First-principles data

Formula  Symmetry  Theory  Calculated band gap [eV]  expt.
SnS2  Fd-3m  DD-RSH-CAM with spin-orbit coupling  2.43  SnS2 (hexagonal, P-3m1): band gap = 2.3 eV
Mg26SnSe27  Fm-3m  HSEsol  2.16  -
half-Heusler TaIrSn  -  DD-r2SCANH with spin-orbit coupling  1.38  optical gap = 2.4 eV (diffuse reflectance)
CsBa6Ru2Ir3O18  C2/m  hybrid DFT (HSE06)  0.66  -
AgPN2  I-42d  hybrid DFT (HSE06)  3.37  -
Ag2CdSiTeS3  Cm  hybrid DFT (HSE06)  1.50  -
Pd2SeI2  I4_1/amd  hybrid DFT (HSE06)  1.53  -
ordered In0.25Al0.75Sb  Pmn2_1  DD-r2SCANH with spin-orbit coupling  1.29  -